Simulation summary

Within PET-MAD-S 1.6+D3(BJ) (machine-learned potential), rocksalt SrTe (-2% [001] uniaxial strain) is found to have a V/N of 36.1 Å3/atom.
Within rigid-ion Morse (force field), K2NiF4-type O₄Sr₂Ti (biaxially strained by -3% in the (001) plane) is found to have a V/N of 13.4 Å3/atom. Experimentally, unstrained O4Sr2Ti (I4/mmm) has a volume of 13.58 Å³/atom (diffraction).
cubic AsB (F4̄3m) (external pressure of 8 GPa) was studied in GW (G0W0 from PBE), where its calculated E_g (direct) equals 4.195 eV. When AsB (zinc blende, F-43m) at ambient pressure is measured, the smallest direct gap is 4.12 eV (300 K, spectroscopic ellipsometry).
Within GGA-PBE, CdZnSe2 (R3m) (on the lattice of CdZnS2) is found to have a calculated E_g (direct) of 1.042 eV. Experimentally, unstrained CdZnSe2 (alloy, F-43m) has a band gap of 2.1 eV (experimental value quoted from Adachi's 2009 compilation).